trigonal GaAl<sub>2</sub>As<sub>3</sub> (space group P3m1)
functional: PBEsol
volume: 22.9 Å³/atom

cubic Sc<sub>3</sub>Zn (space group Pm-3m)
functional: PET-OMat-S (machine-learned potential)
volume: 21.4 Å³/atom

tetragonal Sn<sub>5</sub>MgO<sub>6</sub> (space group P4mm)
functional: r2SCAN+D3(BJ)
lattice constant a: 3.820 Å
lattice constant c: 14.22 Å
density: 5.713 g/cm³
mean distance to the nearest neighbour: 2.154 Å
shortest distance from Mg to its first shell of neighbours: 1.962 Å
longest distance from Mg to its first shell of neighbours: 1.962 Å

monoclinic TiTaVSi<sub>6</sub> (space group P2), (001) in-plane biaxial strain of -3%
functional: AM05
density of states within about 0.2 eV of the Fermi level: 0.266 states/eV per atom
energy relative to the unstrained cell: 38.60 meV/atom
mean in-plane stress, positive in tension: -15.99 GPa

Na2Mn4Zn2O7 (space group P42/mnm)
functional: PBE+U
energy of formation: -1.79 eV/atom

monoclinic Al<sub>2</sub>Ga<sub>2</sub>PAs<sub>3</sub> (space group Pm)
functional: PBEsol
remark: without LO-TO splitting
top optical phonon: 412 cm-1

Pt4GeSi3 (space group Pm), +1.6% uniaxial strain along [010], other dimensions held
functional: PBE
theoretical band gap: 0.00 eV

tetragonal Mn<sub>2</sub>FeNi (space group P4/mmm), uniaxially strained by -1.5% along [110]
functional: MEAM (force field)
volume: 11.8 Å³/atom

tetragonal Mn<sub>3</sub>Co<sub>3</sub>Pt<sub>2</sub> (space group P4mm)
functional: PET-OMat-S (machine-learned potential)
remark: not the ground state
volume: 13.2 Å³/atom

monoclinic Y<sub>3</sub>InGa<sub>3</sub>AlN<sub>8</sub> (space group Pm), uniaxially strained by +2% along [001]
functional: PET-OMAD-S+D3(BJ) (machine-learned potential)
energy relative to the unstrained cell: 1.898 meV/atom
uniaxial stress, positive in tension: 2.228 GPa

rhombohedral InGaNAs (space group R3m)
functional: r2SCAN
volume: 19.0 Å³/atom

cubic lanthanum hexaboride (LaB<sub>6</sub>) (space group Pm-3m)
functional: PBEsol
lowest optical phonon at the zone centre (negative if imaginary): 186.2 cm⁻¹

orthorhombic Co<sub>5</sub>Pd<sub>3</sub>Si<sub>2</sub>Ge<sub>2</sub> (space group Pmm2)
functional: CHGNet 0.3.0 (machine-learned potential)
remark: doubtful: it relaxed to a cell whose proportions differ from the given one's by over 8%
volume: 12.9 Å³/atom

hexagonal WMoSe<sub>4</sub> (space group P-6m2)
functional: GW (G₀W₀@PBE)
theoretical band gap: 1.23 eV
experiment: Mo0.5W0.5Se2 (monolayer, P63/mmc): optical gap = 1.57 eV (monolayer, 300 K, photoluminescence)

monoclinic Ni<sub>3</sub>Sn<sub>3</sub>Sb (space group Cm)
functional: r2SCAN
density of states within about 0.2 eV of the Fermi level: 0.409 states/eV per atom

cubic trisodium arsenide (Na<sub>3</sub>As) (space group Fm-3m), uniaxially strained by -1.5% along [110]
functional: PBE+D3
volume: 21.7 Å³/atom
experiment: unstrained Na3As (P63/mmc): volume = 25.17 Å³/atom (diffraction)